First-principles data

1. Cu1 Lu3 O6 in No. 2, -3% uniaxial deformation along [010]: HSE06 hybrid DFT calculated smallest direct gap 2.263 eV
2. O6 Sc1 Y3 in No. 148, +3% uniaxial deformation along [0001]: HSE06 hybrid DFT calculated smallest direct gap 6.055 eV, energy relative to the unstrained cell 5.316 meV/atom, uniaxial stress, positive in tension 4.248 GPa
3. As1 B2 P1 in No. 156, (0001) in-plane biaxial strain of +1.2%: SCAN calculated smallest direct gap 2.571 eV
4. LiTaS3 in Pnma: HSE06 hybrid DFT calculated smallest direct gap 1.337 eV
5. C4H11NO2Se in Pmn21, on the lattice of C4H11NO2S: HSE06+D3 calculated smallest direct gap 5.808 eV, hole mass (harmonic mean over directions) 1.284 m_e
6. rhombohedral BN, strained +1.5% in shear between [1-100] and [11-20]: SCAN calculated smallest direct gap 5.288 eV; vs experimental value: BN (hexagonal (layered), P63/mmc): smallest direct gap 6.42 eV (film, 300 K, photocurrent excitation spectroscopy)
7. Tl2Cu2STe in Amm2: PBE0 calculated smallest direct gap 1.573 eV
8. Br1 C3 Cl1 Te3 in No. 14, 4 GPa: BEEF-vdW calculated smallest direct gap 1.128 eV
9. Ge2 Sb1 Sc1 Te5 in No. 156: r2SCAN0 calculated smallest direct gap 1.233 eV
10. Ge2 O3 Zn1 in No. 11, lattice parameters set to Sn2ZnO3 values: LAK calculated smallest direct gap 1.848 eV
11. Pb2 S2 Sn1 Te1 in No. 164: TPSSh calculated smallest direct gap 0.594 eV
12. double perovskite Ba2ZnUO6: LMBJ calculated smallest direct gap 1.841 eV
13. Al2 S3 in No. 15, lattice parameters set to Al2Se3 values: HSE06 hybrid DFT (remark: doubtful: a control may not isolate what it is meant to, or may not be quite as described) calculated smallest direct gap 2.548 eV; vs experimental value: unstrained Al2 S3 (P61): band gap 4.1 eV
14. BiInCl6 in R-3: RS-DDH calculated smallest direct gap 4.423 eV
15. Sc2 Se3 in No. 70, -1.5% uniaxial deformation along [001]: r2SCAN meta-GGA calculated smallest direct gap 0.901 eV; vs experimental value: unstrained Sc2 Se3 (Fddd): band gap 2.13 eV
16. Sc6 Se1 Te8 in No. 156, (0001) in-plane biaxial strain of +1%: HSE06 hybrid DFT calculated smallest direct gap 1.892 eV
17. Ba2SnWS6 in Pmn21: M05-2X calculated smallest direct gap 2.964 eV
18. HfZr2S5Te in P1: HSE06+D3 calculated smallest direct gap 1.860 eV, hole mass (harmonic mean over directions) 0.379 m_e
19. Ga1 S1 Se1 Tl1 in No. 156, +1.5% uniaxial deformation along [1-100]: HSE06+D3 calculated smallest direct gap 0.855 eV, energy relative to the unstrained cell 1.152 meV/atom, uniaxial stress, positive in tension 1.006 GPa
20. triclinic NbS3: rev-vdW-DF2 calculated smallest direct gap 0.524 eV; vs experimental value: NbS3 (type II, P21/m): band gap 0.38 eV (Peierls (CDW) gap 2Δ, below the Peierls transition, resistivity)
21. Ag1 Ga1 S1 Te1 in No. 24: HSE03 calculated smallest direct gap 1.360 eV
22. β-V2O5, +2% uniaxial deformation along [010]: rev-vdW-DF2 calculated smallest direct gap 1.626 eV; vs experimental value: unstrained V2O5 (Pmmn): smallest direct gap 2.3 eV (powder, diffuse reflectance)
23. Cd2PbO4 in Pbam: HSE06 hybrid DFT calculated smallest direct gap 1.230 eV
24. Cd4S3Te in Pm: CAM-B3LYP calculated smallest direct gap 3.842 eV